formula & space group & case & experimental value & method & remark & highest-frequency Γ mode without LO–TO splitting [cm⁻¹] \\
\hline
cubic CuAu$_3$ intermetallic & Pm$\bar{3}$m & - & - & DFT-PBE & without LO-TO splitting & 151 \\
orthorhombic TaCoCu intermetallic & Cmcm & - & - & PET-OMat-S (machine-learned potential) & without LO-TO splitting & 371 \\
hexagonal La$_2$O$_3$ & - & - & highest zone-centre phonon 408 cm⁻¹ (single crystal, Raman spectroscopy) & DFT-PBE & without LO-TO splitting & 427 \\
orthorhombic PdAuPb$_8$ intermetallic & C222 & - & - & PET-OMAD-S (machine-learned potential) & without LO-TO splitting & 127 \\
ZrCr3N4 & Cmmm & - & - & PET-OMat-S (machine-learned potential) & without LO-TO splitting & 603 \\
hexagonal tantalum vanadium nitride (TaVN$_2$) & P$\bar{6}$m2 & (0001) in-plane biaxial strain of +2%, no out-of-plane cell relaxation & - & DFT-r2SCAN & without LO-TO splitting & 620 \\
cubic LuH$_2$ & - & -1% (111) biaxial strain & unstrained LuH2 (Fm-3m): highest zone-centre phonon 1200 cm⁻¹ (powder, Raman spectroscopy) & CHGNet 0.3.0 (machine-learned potential) & without LO-TO splitting & 751 \\
trigonal lead zinc sulfide (PbZnS$_2$) & P3m1 & in the unit cell of HgZnS$_2$ & - & revPBE & without LO-TO splitting & 362 \\
ScInN2 & R-3m & at 8 GPa & - & DFT-PBE & without LO-TO splitting & 595 \\
rhombohedral ZnSiO$_3$ & R32 & - & - & rigid-ion Morse (force field) & without LO-TO splitting & 920 \\
tetragonal ordered CdS$_{0.5}$Te$_{0.5}$ & P$\bar{4}$m2 & - & - & WC & without LO-TO splitting & 236 \\
rhombohedral ordered Hg$_{0.5}$Zn$_{0.5}$O & R3m & - & - & DFT (LDA) & without LO-TO splitting & 589 \\
BaCu2PI & I4mm & - & - & DFT-PBE & without LO-TO splitting & 338 \\
cubic Ti$_2$MoIr intermetallic & Fm$\bar{3}$m & in the unit cell of Ti$_2$MoAl & - & DFT-PBEsol & without LO-TO splitting & 254 \\
zinc-blende InP & - & under uniaxial strain of -1.5% in the [110] direction & unstrained InP (zinc blende, F-43m): highest zone-centre phonon 305 cm⁻¹ (single crystal, 300 K, Raman scattering) & GFN1-xTB (tight binding) & without LO-TO splitting & 337 \\
CuAu-ordered Ga2PAs & P-4m2 & -3% biaxial strain in the (001) plane & - & DFT-PBEsol & without LO-TO splitting & 360 \\
tetragonal ordered CdSe$_{0.8}$Te$_{0.2}$ & I$\bar{4}$m2 & - & - & PET-MAD-S 1.6 (machine-learned potential) & without LO-TO splitting & 190 \\
CaMg2Sb2 & P-3m1 & - & - & RPBE & without LO-TO splitting & 245 \\
NaCl-type HfC & - & -3% uniaxial deformation along [001], cell otherwise fixed & - & MACE-MPA-0 (machine-learned potential) & without LO-TO splitting & 478 \\
tetragonal Hf$_2$SnSiO$_8$ & I$\bar{4}$m2 & +4.5% (100) biaxial strain & - & DFT-r2SCAN & without LO-TO splitting & 878 \\
LaH3 & Fm-3m & -1% uniaxial strain along [110] & - & DFT-PBE & without LO-TO splitting & 941 \\
epsilon-FeSi & P2$_1$3 & -0.8% (001) biaxial strain & unstrained FeSi (cubic B20, P213): highest zone-centre phonon 436 cm⁻¹ (Raman scattering) & SevenNet-l3i5 (machine-learned potential) & without LO-TO splitting & 391 \\
hexagonal Ti$_3$P$_2$Te$_3$ & P$\bar{6}$2m & - & - & PET-OMAD-S (machine-learned potential) & without LO-TO splitting & 294 \\
tetragonal Cr$_3$Re intermetallic & P4/mmm & - & - & DFT-PBEsol & without LO-TO splitting & 331 \\